Computed values

Nd₂CuO₄ (neodymium copper oxide) [I4/mmm, #139] (uniaxially strained by +3% along [100]) was studied in PBEsol, where its lattice constant c equals 11.71 Å, its density equals 7.663 g/cm³, its mean distance to the nearest neighbour equals 2.141 Å, its shortest distance from Nd to its first shell of neighbours equals 2.286 Å, its longest distance from Nd to its first shell of neighbours equals 2.327 Å and its mean transverse strain equals -0.937 %. Experimentally, unstrained Nd2CuO4 (I4/mmm) has a = 3.943, c = 12.155 Å (X-ray powder diffraction). Experimentally, unstrained Nd2CuO4 (tetragonal, I4/mmm) has a density of 7.3 g/cm³.
Within PBEsol, barium copper arsenide (BaCu₂As₂) [I4/mmm, #139] (under 20 GPa) is found to have a density of states within about 0.2 eV of the Fermi level of 0.260 states/eV per atom.
orthorhombic barium metatitanate (uniaxially strained by +1.5% along [001]) was studied in PBEsol, where its volume equals 13.0 Å³ per atom. Measurements on unstrained BaTiO3 (Amm2) find a volume of 12.85 Å³/atom (diffraction).
Within rigid-ion Morse (force field), barium titanium tin oxide (Ba₂TiSnO₆) [P4/mmm, #123] (biaxially strained by -1.6% in the (100) plane) is found to have an energy relative to the unstrained cell of 5.942 meV/atom and a mean in-plane stress, positive in tension of -4.558 GPa.
Within PBE, lithium gold chloride (LiAuCl₂) [P3m1, #156] (remark: without LO-TO splitting) is found to have a top optical phonon of 333 cm⁻¹.
Ca₃PSb [Pmm2, #25] (biaxially strained by -1.5% in the (010) plane) was studied in PBE, where its volume equals 34.3 Å³ per atom.
GaSrGeH [P3m1, #156] was studied in PBEsol, where its bulk modulus equals 52 GPa.
Within GFN1-xTB (tight binding), β-trisilicon tetranitride (+2% biaxial (10-10) strain at constant perpendicular cell length) is found to have a hole mass (harmonic mean over directions) of 1.722 m_e, an energy relative to the unstrained cell of 12.55 meV/atom and a mean in-plane stress, positive in tension of 8.506 GPa.
Within PBEsol, Heusler Fe₂MnSi is found to have a density of states within about 0.2 eV of the Fermi level of 0.994 states/eV per atom, a mean Fermi velocity of 1.339 10⁵ m/s, a spin polarisation near the Fermi level of 98.04 % and a largest spin moment on one atom of 2.401 μB.
Within PET-OMAD-S (machine-learned potential), Sn2Si3C5 [R3m] is found to have a bulk modulus of 173 GPa.
Within r2SCAN, cubic rubidium hexaiodoplatinate(IV) (+3% biaxial (001) strain at constant perpendicular cell length) is found to have a mean distance to the nearest neighbour of 3.009 Å, a shortest distance from Rb to its first shell of neighbours of 4.089 Å and a longest distance from Rb to its first shell of neighbours of 4.145 Å.
Within PBE, ordered Si₃.₅Ge₁.₅C₂ [Cm, #8] (uniaxially strained by +1.5% along [001]) is found to have a density of states within about 0.4 eV of the Fermi level of 0.134 states/eV per atom, an energy relative to the unstrained cell of 1.296 meV/atom and a uniaxial stress, positive in tension of 2.237 GPa.
ordered Al₀.₅Ga₁.₅O₃ [Cm, #8] (uniaxially strained by -1% along [001]) was studied in PET-MAD-S 1.6 (machine-learned potential), where its energy relative to the unstrained cell equals 0.914 meV/atom and its uniaxial stress, positive in tension equals -2.811 GPa.
Within r2SCAN, AlIn₅P₄As₂ [P3m1, #156] (biaxially strained by -1% in the (0001) plane) is found to have an energy relative to the unstrained cell of 2.364 meV/atom and a mean in-plane stress, positive in tension of -1.497 GPa.
Within MACE-MPA-0 (machine-learned potential), ordered In₀.₅Ga₁.₅O₃ [R32, #155] is found to have an energy relative to the R3 order of 1.096 meV/atom.
Within LDA, HfOF₂ (hafnyl fluoride) [P4/mmm, #123] (under 3 GPa) is found to have a lattice constant a of 4.047 Å, a lattice constant c of 3.895 Å, a density of 6.053 g/cm³, a mean distance to the nearest neighbour of 1.985 Å and a mean distance from the Hf site to its 6 nearest neighbours of 1.998 Å.